crystal  symmetry  system  functional  result  experimental value
Sc2Co  I4/mcm  -  r²SCAN  volume 19 Å³/atom  volume = 19.04 Å³/atom (diffraction)
Cs3Ta6Sn2Sb8  R-3m  (0001) surface  r²SCAN+rVV10  surface energy 0.2 J/m2  -
KNaLaNbO5  P4/nmm  -  r²SCAN  volume 15 Å³/atom  volume = 15.55 Å³/atom (diffraction)
PbCdTeO6  P312  -  r²SCAN+rVV10  net moment 0.0 μB/atom  -
BaSc2Te4  Pnma  -  r²SCAN+rVV10  energy of formation -1.7 eV/atom  -
Mg2B3N3Te2  P321  -  HSE06+D3  volume 18 Å³/atom  -
Tl3AsSe4  R3m  -  r²SCAN  density 6.96 g/cm³; energy above competing phases 15 meV/atom; cohesive energy 2.74 eV/atom  -
GdHI  P-6m2  -  r²SCAN  density 7.13 g/cm³; energy above competing phases 257 meV/atom; cohesive energy 3.43 eV/atom; states at Fermi level 0.58 per eV per atom  -
TlGdO2  R-3m  -  r²SCAN  volume 17 Å³/atom  -
Ir4Cd2B3  Pmm2  -  r²SCAN+rVV10  energy above competing phases 19 meV/atom; states at Fermi level 0.23 per eV per atom  -
Ra2Pt  Fm-3m  -  HSE  theoretical band gap 0.0 eV  -
Tl2CuGaS3  Cm  -  HSE06+D3  net moment 0.0 μB/atom  -
NbAlB4  P6/mmm  -  r²SCAN  mean surface energy of the equilibrium shape 2.13 J/m²; flatness of the equilibrium shape 1.66; elongation of the equilibrium shape 1; sphericity of the equilibrium shape 0.90; formation energy of a 5 nm particle -0.253 eV per atom  -
TlPb2Cl7  C2/m  -  r²SCAN  electronic permittivity by r2SCAN 4.42  -
CsHf3H4Te2  P4/mmm  -  r²SCAN+rVV10  volume 17 Å³/atom  -
AuInCl6  C2  no spin  r²SCAN+rVV10  volume 27 Å³/atom  -